compound & space group & functional & remark & result & experiment \\
\hline
Rh2FeSn & I4/mmm & BEEF-vdW & - & local spin moment on Rh 0.42 μB; local spin moment on Fe 3.21 μB & - \\
CaO & - & PET-MAD (a learned potential that was trained on r²SCAN), at its own relaxed structure and not DFT's & - & heat of formation -3.22 eV atom⁻¹ & formation enthalpy = -151.9 kcal/mol, or -3.294 eV/atom (cubic) \\
marcasite FeTe2 & Pnnm & r²SCAN+D4 & - & average volume per atom 20.9 A^3/atom & volume = 21.44 Å³/atom (diffraction) \\
rutile MnF2 & P42/mnm & HSE06+D3 & D3 may have made this false & calculated energy band gap 4.82 eV & band gap = 9.0 eV (rutile) \\
CeRu4P12 & Im-3 & revPBE & - & net spin moment 0.00 μB/atom & - \\
spinel MnFe2O4 & - & DFT-r2SCAN & - & a-axis lattice constant 8.465 Å & a = 8.457 Å (spinel) \\
wurtzite ZnS & - & PBE+D3 & - & static relative permittivity 8.7 & ZnS (zincblende, F-43m): static permittivity = 8.1 \\
strontium hexaferrite (SrFe12O19) & - & PBE+U & the highest of several in any direction & ωLO(q → 0) 646 1/cm & - \\